Simulation summary

GW (G0W0 from PBEsol) run on Sr2PbO4 in Pbam finished: calculated bandgap = 2.47 eV [measured: band gap = 1.75 eV (orthorhombic Pbam, powder, 300 K, UV-Vis diffuse reflectance)]
HSE06 run on CsIn3Br4 in Cmmm finished: calculated bandgap = 2.49 eV